First-principles data

Task: estimate the BEEF-vdW result for triclinic CrF$_3$Fe$_2$O$_3$ [P-1].
Answer: magnetization M 0.00 Bohr magnetons per atom

Q: What does r²SCAN give for monoclinic AuBr$_4$Rb [P2$_1$/c]?
A: The E$_f$ is -0.88 eV atom⁻¹.
Measurements on it find a formation enthalpy of -497.5 kJ/mol (isoperibol solution calorimetry).

Q: What does GGA-PBE give for cubic IrSm [Pm-3m]?
A: The G is 34 GPa and the Young's modulus of elasticity is 93 GPa.

Task: estimate the r2SCAN+U result for rhombohedral Ni$_3$O$_8$PtRb$_3$ [R-3c] (remark: the magnetic order is undecided).
Answer: magnetization M 0.20 Bohr magnetons per atom

Q: What does r2SCAN+rVV10 give for tetragonal Cs$_2$Mn$_4$Sb$_2$Sn [I4/mmm]?
A: The V/N is 29.1 Å3/atom.

Q: What does GGA-PBE give for monoclinic As$_2$O$_8$Pb$_3$ [C2]?
A: The density ρ is 6.90 g cm⁻³, the formation energy ΔE$_{cp}$ relative to the most competing phases is 12 meV per atom and the atomisation energy per atom is 4.36 eV atom⁻¹.
When As2O8Pb3 (phase not stated) is measured, the density is 7.8 g/cm³ (given as specific gravity).

Task: estimate the r2SCAN+rVV10 result for orthorhombic LaPS$_4$Th$_2$ [Pna2$_1$] (remark: the crystal is unstable).
Answer: energy to release solid elemental sulfur 1.77 eV per S atom

Task: estimate the GGA-PBE result for tetragonal Ga$_4$Hf [I4/mmm].
Answer: magnetization M 0.00 Bohr magnetons per atom

Q: What does r²SCAN give for BaMo2O5(SeO3)2 [Cmc21]?
A: The E$_f$ is -1.84 eV atom⁻¹.

Q: What does HSE06 give for LiOH [P4/nmm]?
A: The calculated direct gap E$_g$^dir is 6.15 eV.

Q: What does r2SCAN+U+rVV10 give for tetragonal F$_6$NbV [I4/mmm]?
A: The V/N is 16.3 Å3/atom.

Task: estimate the GGA-PBE result for tetragonal CaO$_6$Ta$_2$ [P4$_2$/mnm].
Answer: V/N 12.9 Å3/atom
Measurements on CaO6Ta2 (Pnma) find a volume of 12.41 Å³/atom (diffraction).